Calculated properties

| Formula | Symmetry | experiment | Theory | Theoretical band gap [eV] |
|---|---|---|---|---|
| ordered CdSe0.2Te0.8 | I-4, tetragonal | CdSe0.2Te0.8 (alloy, F-43m): band gap 1.43 eV (photoluminescence) | GW (G₀W₀@r2SCAN) | 1.5 |
| Na2CaSbH | P4/mmm, tetragonal | - | PBEsol | 0.5 |
| BaAg2AuZn | I4mm, tetragonal | - | HISS | 0.0 |
| Cu2Ga2Se3Te | C2 | - | HSE06 | 1.3 |